DFT (PBE) predicts that TaAsCl (space group P3̄m1, trigonal) (remark: doubtful: it includes the strain energy of another functional's geometry) has a formation enthalpy of -0.42 eV/atom.
r2SCAN meta-GGA gives W2MoGeSi5 (space group Cm) (remark: doubtful: it includes the strain energy of another functional's geometry) a formation enthalpy of -0.28 eV/atom.
PET-OMat-S (machine-learned potential) gives In₂GaSbAs₂ (space group Imm2, orthorhombic) a formation enthalpy of -0.21 eV/atom.
PET-OMat-S (machine-learned potential) predicts that Sn₃VS₈ (space group Pmm2, orthorhombic) (remark: doubtful: it includes the strain energy of another functional's geometry) has a formation enthalpy of -0.20 eV/atom.
DFT (PBEsol) gives LiTiO3 (space group P4mm) a formation enthalpy of -2.30 eV/atom.
DFT-LDA gives manganese disulphide (space group Pnnm, orthorhombic) (remark: not the ground state; doubtful: it includes the strain energy of another functional's geometry) a formation enthalpy of -0.86 eV/atom. In experiments on MnS2 (Pa-3), the formation enthalpy is -53.5 kcal/mol (298 K).
MACE-MPA-0 (machine-learned potential) predicts that Hf2CSe2 (space group I4/mmm) (remark: doubtful: it includes the strain energy of another functional's geometry) has a formation enthalpy of -0.79 eV/atom.
optB88-vdW gives Ti₃GeO₈ (space group Cm, monoclinic) (remark: doubtful: it includes the strain energy of another functional's geometry) a formation enthalpy of -2.93 eV/atom.
DFT-LDA gives SnZn₃O₄ (space group Cm, monoclinic) (remark: doubtful: it includes the strain energy of another functional's geometry) a formation enthalpy of -1.49 eV/atom.
PBE+U predicts that GdFe₉Ge₂ (space group I4₁/amd, tetragonal) has a formation enthalpy of -0.11 eV/atom.
PBE+D3(BJ) gives ordered Cu₂Sb₀.₅As₀.₅ (space group P4mm, tetragonal) (remark: doubtful: it includes the strain energy of another functional's geometry) a formation enthalpy of 0.04 eV/atom.
DFT (PBE) predicts that Ga2InAs3 (space group Imm2) has a formation enthalpy of -0.30 eV/atom.
DFT-LDA gives NbWMo₂Se₈ (space group P6̄m2, hexagonal) (remark: doubtful: it includes the strain energy of another functional's geometry) a formation enthalpy of -0.69 eV/atom.
DFT (PBE) gives SrCo₂Ga₉ (space group P6/mmm, hexagonal) a formation enthalpy of -0.32 eV/atom.
DFT (PBE) predicts that FeMg₂TaO₆ (space group Fm3̄m, cubic) (remark: doubtful: it includes the strain energy of another functional's geometry) has a formation enthalpy of -1.95 eV/atom.
optB88-vdW predicts that Ge₂BiSb₃Te₈ (space group R3m, rhombohedral) has a formation enthalpy of -0.15 eV/atom.
TPSS gives CoNi₂Si₆ (space group P3̄m1, trigonal) (remark: doubtful: it includes the strain energy of another functional's geometry) a formation enthalpy of -0.41 eV/atom.
PW91 gives ordered In₀.₅Al₀.₅N (space group Cm, monoclinic) (remark: doubtful: it includes the strain energy of another functional's geometry) a formation enthalpy of -0.62 eV/atom.
LAK predicts that Ir3NiSi4 (space group R3) (remark: doubtful: it includes the strain energy of another functional's geometry) has a formation enthalpy of -0.49 eV/atom.
MACE-MPA-0 (machine-learned potential) predicts that Rb₅Sr₂As₃ (space group I4/mmm, tetragonal) has a formation enthalpy of -0.53 eV/atom.
DFT (PBEsol) predicts that LiAsWO6 (space group Imma) has a formation enthalpy of -1.78 eV/atom.
DFT (PBE) predicts that alpha-caesium lead iodide has a formation enthalpy of -1.17 eV/atom. Measurements on CsPbI3 (Pnma) find a formation enthalpy of -538.9 kJ/mol (solution calorimetry in DMSO).
r2SCAN meta-GGA gives MoHfS₄ (space group P6̄m2, hexagonal) (remark: doubtful: it includes the strain energy of another functional's geometry) a formation enthalpy of -1.21 eV/atom.
MACE-MPA-0 (machine-learned potential) gives BiAlO₃ (space group P4mm, tetragonal) a formation enthalpy of -2.25 eV/atom.
PET-OMat-S (machine-learned potential) predicts that HfZr₆RuN₈ (space group P2/m, monoclinic) has a formation enthalpy of -1.52 eV/atom.
DFT (PBE) gives copper cobalt sulfide (space group Fd3̄m, cubic) a formation enthalpy of -0.42 eV/atom.
DFT (PBE) predicts that kalsilite (KAlSiO₄) (space group P6₃, hexagonal) (remark: doubtful: it includes the strain energy of another functional's geometry) has a formation enthalpy of -2.75 eV/atom. As measured, it has a formation enthalpy of -2131.4 kJ/mol (kalsilite, 298.15 K).
DFT (PBE) gives HgZn₃S₃Se (space group P3m1, trigonal) a formation enthalpy of -0.60 eV/atom.
r2SCAN+rVV10 gives beta-lead monoxide (space group Pbcm, orthorhombic) (Pbcm input cell) (remark: doubtful: it includes the strain energy of another functional's geometry) a formation enthalpy of -1.35 eV/atom. Measurements on it find a formation enthalpy of -52.07 kcal/mol, or -1.129 eV/atom (yellow, I).
DFT (PBE) gives Pd₂NiSi₆ (space group Immm, orthorhombic) a formation enthalpy of -0.24 eV/atom.
DFT (PBE) gives Ca₂AgSn (space group Amm2, orthorhombic) a formation enthalpy of -0.49 eV/atom.
DFT-LDA predicts that nickel(II) metavanadate (space group C2/m, monoclinic) (remark: doubtful: it includes the strain energy of another functional's geometry) has a formation enthalpy of -2.23 eV/atom.